Calculated properties

According to r²SCAN+rVV10, GdAl2 [Fd-3m] has an effective isotropic shear modulus μ of 70.0 GPa, an orientation-averaged Young's modulus of 164 GPa, an isotropic transverse contraction ratio of 0.171, a stiffness matrix element C11 of 181 GPa, a stiffness matrix element C12 of 34.4 GPa and a stiffness matrix element C13 of 34.4 GPa. Experiment gives it a C11 of 169.3 GPa (4 K, measured elastic constants) and a C12 of 34.92 GPa (4 K, measured elastic constants).

According to HSE, SrHI3O9 [#14] has a heat of formation of -0.81 eV atom⁻¹.

According to revTPSS, SrMn2As2 [#164] (remark: in its own antiferromagnetic order) has a net magnetic moment μ of 0.00 μB per atom.

At the r²SCAN+D3 level, cubic SrGeO3 shows a heat of formation of -2.51 eV atom⁻¹.

According to r²SCAN+D4, delafossite PdCrO2 (remark: in its own antiferromagnetic order) has a net magnetic moment μ of 0.00 μB per atom.

According to HSE, sodium β-alumina (NaAl11O17) has a stiffness matrix element C33 of 276 GPa, a stiffness matrix element C44 of 41.7 GPa and a stiffness matrix element C66 of 105 GPa. In experiments on it, the C33 is 230 GPa (beta alumina, single crystal, optical interferometry), the C44 is 45 GPa (beta alumina, single crystal, optical interferometry) and the C66 is 108 GPa (beta alumina, single crystal, optical interferometry).

According to vdW-DF-cx, half-Heusler ZrCoSb [#216] has a longitudinal velocity of sound of 5.62 km/s, a transverse sound velocity vt of 3.19 km/s and a TD of 399 K. Experiment gives it a longitudinal speed of sound of 5.488 km/s (half-Heusler, ceramic), a transverse speed of sound of 3.123 km/s (polycrystal, 96% dense, ultrasonic pulse-echo) and a Debye temperature of 376 K (polycrystal, 96% dense, from elastic constants, from pulse-echo sound velocities).

According to r²SCANh, EuF2 [#225] has a lattice parameter along the a axis of 5.813 Å. When EuF2 (Fm-3m) is measured, a = 5.796 Å (fluorite type).

At the BEEF-vdW level, GdMnO3 [#62] shows a lattice parameter along the a axis of 5.968 Å, a unit-cell edge length b of 7.503 Å and a cell parameter along the c axis of 5.411 Å. In experiments on it, a = 5.318, b = 5.866, c = 7.431 Å (orthorhombic distorted perovskite (Pbnm), single crystal, Pbnm setting, on the paper's own axes).

According to PBE+D3, FeOCl [Pmmn] (remark: D3 may have made this false) has a calculated minimum direct energy gap of 0.41 eV.

According to SCAN, hexagonal perovskite Ba5Ta4O15 has a lattice parameter along the a axis of 5.787 Å and a cell parameter along the c axis of 11.821 Å. Experiment gives it a = 5.789, c = 11.82 Å (298 K, powder X-ray diffraction).

According to r²SCAN, monoclinic double perovskite Sr2YNbO6 (at the r2SCAN+rVV10 geometry) has a high-frequency dielectric constant of 4.23.

At the vdW-DF2 level, Gd5Si3 [P63/mcm] shows a lattice parameter along the a axis of 8.701 Å and a cell parameter along the c axis of 6.663 Å. As measured, Gd5Si3 (P63/mcm) has a = 8.51, c = 6.39 Å (Mn5Si3 type).

According to PBEsol, harmonic, on the crystal relaxed again in that, 211 MAX phase Nb2AlC (remark: without LO-TO splitting) has a highest optical phonon frequency at Γ of 655 cm-1.

At the r²SCANh level, CaB4O7 [#14] shows a lattice parameter along the a axis of 7.794 Å, a unit-cell edge length b of 9.864 Å, a cell parameter along the c axis of 14.367 Å and a unit-cell angle β of 121.40 °.

At the G0W0 and the Bethe-Salpeter equation, for the lowest exciton, which may be dark or indirect level, Ba2HgS5 [#62] (at the r2SCAN+rVV10 geometry) shows a calculated Eg^opt of 2.64 eV.